Calculations on La2TaNbO8 (C2) with r2SCAN yield an a-axis length of 7.283 Å, a b of 11.49 Å, a c of 5.175 Å, a density of 6.794 g cm⁻³, a mean nearest-neighbor separation of 1.982 Å and a mean bond length at the La site for 8-fold coordination of 2.507 Å. Calculations on a chlorine-for-sulfur substitution (next to 3 Nb) in NbS₄W (P6̄m2) (25% Cl doping) with PBE+D3(BJ) yield an a-axis length of 3.195 Å, a c of 12.27 Å, a mean dopant-site bond length (CN = 3) of 2.506 Å and a relative change in volume per atom of 0.511 %. Calculations on C₂Ge₂Si₃Ta (P3m1) with PBEsol yield an a-axis length of 3.368 Å, a c of 12.65 Å, a density of 5.805 g cm⁻³, a mean nearest-neighbor separation of 2.039 Å and a minimum distance between any two atoms of 1.844 Å. Calculations on a silicon-for-gallium substitution in Al₇Ga (Cmmm) (substitution level 1/4) with PBEsol yield an a-axis length of 8.181 Å, a b of 11.25 Å, a c of 2.814 Å, a mean dopant-site bond length (CN = 12) of 2.823 Å and a relative change in volume per atom of -0.634 %. With r2SCAN, we obtain for Al₄CuPt (R3̄m) an a-axis length of 4.118 Å and a c of 20.20 Å. With PBE, we obtain for B33 NiTi an a-axis length of 2.923 Å, a b of 9.401 Å, a c of 4.019 Å, a density of 6.410 g cm⁻³, a mean nearest-neighbor separation of 2.544 Å and a minimum distance between any two atoms of 2.544 Å. Experimentally, NiTi (phase not stated) has a density of 6.45 g/cm³ (55-Nitinol, near-equiatomic). Calculations on MgO₄Zn₃ (Cm) with PBEsol yield an a-axis length of 11.81 Å, a b of 3.255 Å, a c of 5.609 Å, a density of 4.980 g cm⁻³, a mean nearest-neighbor separation of 1.969 Å and an interaxial angle β in the conventional cell of 118.4 deg. Calculations on a tin-for-hafnium substitution in HfN (Fm3̄m) (substitution level 1/16) with LDA yield an a-axis length of 4.470 Å, a mean dopant-site bond length (CN = 6) of 2.266 Å and a relative change in volume per atom of 1.572 %. With PBEsol, we obtain for AgCeSb₂ (P4/nmm) an a-axis length of 4.351 Å, a c of 10.18 Å, a density of 8.473 g cm⁻³, a mean nearest-neighbor separation of 2.993 Å and a minimum distance between any two atoms of 2.857 Å. Experimentally, it has a = 4.364, c = 10.722 Å (diffraction). With PBE, we obtain for Ga4AlP5 (Imm2) an a-axis length of 3.896 Å, a b of 19.46 Å, a c of 5.501 Å, a density of 3.669 g cm⁻³, a mean nearest-neighbor separation of 2.381 Å and a minimum distance between any two atoms of 2.379 Å. With r2SCAN, we obtain for Br₆CdCs₂Mg (P3̄m1) an a-axis length of 7.707 Å, a c of 6.654 Å, a density of 4.279 g cm⁻³, a mean nearest-neighbor separation of 2.932 Å and a minimum distance between any two atoms of 2.690 Å. With r²SCAN+rVV10, we obtain for a scandium-for-molybdenum substitution in MoTe₄W (P6̄m2) (substitution level 1/4) an a-axis length of 3.597 Å, a c of 14.16 Å, a mean dopant-site bond length (CN = 6) of 2.840 Å and a relative change in volume per atom of 2.482 %. With r2SCAN, we obtain for Al substituting for Ge (next to 4 Ge) in Ge3Si (R3m) (1 in 21) an a-axis length of 3.960 Å, a c of 19.54 Å, a mean dopant-site bond length (CN = 4) of 2.452 Å and a relative change in volume per atom of 0.380 %. Calculations on Al₄MoTi (Amm2) with r2SCAN yield an a-axis length of 3.907 Å, a b of 3.874 Å and a c of 12.11 Å. With PBEsol, we obtain for Bi₂O₂Se (I4/mmm) an a-axis length of 3.871 Å, a c of 12.14 Å, a density of 9.659 g cm⁻³, a mean nearest-neighbor separation of 2.502 Å and a minimum distance between any two atoms of 2.313 Å. When it is measured, a = 3.886, c = 12.207 Å (high-resolution X-ray diffraction). With PBE, we obtain for Ag substituting for Cu in chalcopyrite CuGaSe2 (I-42d) (1 in 8) an a-axis length of 5.729 Å, a c of 11.31 Å, a mean dopant-site bond length (CN = 4) of 2.605 Å and a relative change in volume per atom of 1.599 %. Calculations on an iodine-for-selenium substitution (site 1 of 5) in Hf₂Mo₂Se₅Te₃ (P3m1) (6.67% I doping) with rev-vdW-DF2 yield an a-axis length of 3.549 Å, a c of 26.94 Å, a mean dopant-site bond length (CN = 3) of 2.792 Å and a relative change in volume per atom of 1.274 %. Calculations on NbSn3S8 (P-3m1) with PBE+D3(BJ) yield an a-axis length of 7.313 Å, a c of 5.683 Å, a density of 4.451 g cm⁻³, a mean nearest-neighbor separation of 2.525 Å and an average spacing between neighboring layers of 5.683 Å. Calculations on Se substituting for Te in InTe (I4/mcm) (under +1% of biaxial strain in the (001) plane, 6.25% Se) with PBEsol yield an a-axis length of 8.416 Å, a c of 6.969 Å, a mean dopant-site bond length (CN = 2) of 2.635 Å and a relative change in volume per atom of -0.634 %. With r2SCAN, we obtain for As₃Ga₅Sb₂ (Cm) an a-axis length of 13.71 Å, a b of 4.144 Å and a c of 10.15 Å. Calculations on Hf4Al2CN (P-3m1) with PBE yield an a-axis length of 3.238 Å and a c of 14.30 Å. With r2SCAN, we obtain for a selenium-for-chlorine substitution in matlockite-type BaClF (P4/nmm) (substitution level 1/8) an a-axis length of 4.418 Å, a c of 7.274 Å, a mean dopant-site bond length (CN = 9) of 3.325 Å and a relative change in volume per atom of 1.487 %. With r2SCAN, we obtain for Al₂GaN₃ (Cmc2₁) an a-axis length of 3.132 Å, a b of 16.26 Å and a c of 5.055 Å. Calculations on NbO₄V (I4̄m2) with PBEsol yield an a-axis length of 3.857 Å, a c of 9.646 Å, a density of 4.811 g cm⁻³, a mean nearest-neighbor separation of 1.969 Å and a minimum distance between any two atoms of 1.967 Å. Calculations on CdSe (Cmc2₁) ((112̄0) biaxial strain, ε∥ = -0.8%) with PBEsol yield an a-axis length of 4.334 Å, a b of 7.402 Å and a c of 6.975 Å. Calculations on MoSe₄W (P6̄m2) ((0001) biaxial strain, ε∥ = -1.6%) with PBE+D3(BJ) yield an a-axis length of 3.227 Å and a c of 12.84 Å. With PBEsol, we obtain for a magnesium-for-cadmium substitution in CdO₂Zn (P4̄m2) (substitution level 1/8) an a-axis length of 3.357 Å, a c of 4.834 Å, a mean dopant-site bond length (CN = 4) of 1.983 Å and a relative change in volume per atom of -1.964 %. With PBEsol, we obtain for a germanium-for-aluminum substitution in AlN₃Ti₄ (P6₃/mmc) (16.7% Ge doping) an a-axis length of 2.965 Å, a c of 23.15 Å, a mean dopant-site bond length (CN = 12) of 2.865 Å and a relative change in volume per atom of -0.335 %. Calculations on chalcopyrite AgAlS2 (I-42d) with PBEsol yield an a-axis length of 5.627 Å, a c of 10.45 Å, a density of 3.995 g cm⁻³, a mean nearest-neighbor separation of 2.324 Å and a minimum distance between any two atoms of 2.262 Å. When AgAlS2 (I-42d) is measured, a = 5.707, c = 10.28 Å (chalcopyrite, 298 K) and the density is 3.94 g/cm³ (chalcopyrite). With r2SCAN, we obtain for SZn (P4₂/mnm) an a-axis length of 6.543 Å, a c of 3.836 Å, a density of 3.941 g cm⁻³, a mean nearest-neighbor separation of 2.304 Å and a minimum distance between any two atoms of 2.304 Å. As measured, SZn (phase not stated) has a density of 4.1 g/cm³ (Ag-activated, small amount). With PBE, we obtain for MgO₂Zn (P4/mmm) an a-axis length of 3.040 Å, a c of 4.290 Å, a density of 5.096 g cm⁻³, a mean nearest-neighbor separation of 2.145 Å and a minimum distance between any two atoms of 2.145 Å. With r²SCAN+D3(BJ), we obtain for rhombohedral Sb₂Se₃ (R3̄m) an a-axis length of 4.022 Å, a c of 28.91 Å, a density of 5.909 g cm⁻³, a mean nearest-neighbor separation of 2.828 Å and an average spacing between neighboring layers of 9.636 Å. In experiments on Sb2Se3 (R-3m), a = 4.02 Å (film, 15 nm, RHEED). In experiments on Sb2Se3 (orthorhombic, Pnma), the density is 5.8 g/cm³.